| Compound | Space group | Case | Functional | E_form [eV atom⁻¹] | experiment |
|---|---|---|---|---|---|
| SrAg2GeSe4 | I222, No. 23 | - | r²SCAN | -0.80 | - |
| ZrCuSi2 | P4/nmm, No. 129 | - | r²SCAN | -0.54 | - |
| LiLaTe2 | R-3m, No. 166 | - | r2SCAN+rVV10 | -1.59 | - |
| matlockite-type BiOI | - | - | r2SCAN+rVV10 | -1.10 | - |
| GeSb2Se4 | R-3m, No. 166 | - | r²SCAN | -0.23 | - |
| TlCu2Te2 | I4/mmm, No. 139 | - | r²SCAN | -0.20 | formation enthalpy = -92.1 kJ/mol (at 298 K, by electromotive force measurements) |
| Sb(OH)F2 | Cc, No. 9 | - | r²SCAN | -1.84 | - |
| RbKSn4 | Imm2, No. 44 | - | r²SCAN | -0.22 | - |
| BaSrSb2O6 | R3, No. 146 | - | r²SCAN | -2.18 | - |
| NaAlSnS4 | I-4, No. 82 | - | r2SCAN+rVV10 | -0.99 | - |
| CsNa2Au3P2 | R-3m, No. 166 | - | optB86b-vdW | -0.43 | - |
| Zr2V12P7 | P-6 | - | GGA-PBEsol | -0.97 | - |
| elpasolite Cs2NaBiF6 | Fm-3m | - | HSE | -2.71 | - |
| CaSn2Bi | P4/mmm | - | GGA-PBE | -0.38 | - |
| Zn3Al | Pm-3m, No. 221 | - | r²SCAN | 0.04 | - |
| KLi2Ni2N2 | Cmmm, No. 65 | - | r2SCAN+rVV10 | -0.33 | - |
| LiPdH | P4mm, No. 99 | - | r²SCAN | -0.35 | - |
| Li3YBi2Se2S4 | C2/m, No. 12 | - | r2SCAN+D4 | -1.27 | - |
| KLaTe2 | P-3m1 | - | r2SCAN+rVV10 | -1.70 | - |
| Tl2Cu2Hf3Se8 | C2/m, No. 12 | - | r2SCAN+rVV10 | -1.11 | - |
| TiMo2C2 | P-3m1, No. 164 | - | GGA-PBEsol | -0.53 | - |
| (H3O)PbI3 | R3c | - | r²SCAN | -0.69 | - |
| CaMg2Pd4 | I4/mmm, No. 139 | - | r²SCAN | -0.57 | - |
| RhTeBr | P42/mmc, No. 131 | - | r²SCAN | -0.50 | - |
| Ba2TcO4(CN) | Cm, No. 8 | - | r2SCAN+rVV10 | -1.90 | - |
| Hg3Mo3Te2Se4 | P321, No. 150 | no spin | r2SCAN+rVV10 | -0.42 | - |
| HgIO3 | P-1, No. 2 | - | r2SCAN+rVV10 | -0.34 | - |
| YHSe | P-6m2, No. 187 | - | HSE | -1.63 | - |
| Li4SeBr2 | Amm2, No. 38 | - | r2SCAN+D4 | -1.54 | - |
| RbLiCoH5 | Pmmm | - | r²SCAN | -0.19 | - |
| WCoB | Pnma, No. 62 | - | r²SCAN | -0.37 | - |
| CaGdIr2H4 | Amm2, No. 38 | - | r²SCAN | -0.59 | - |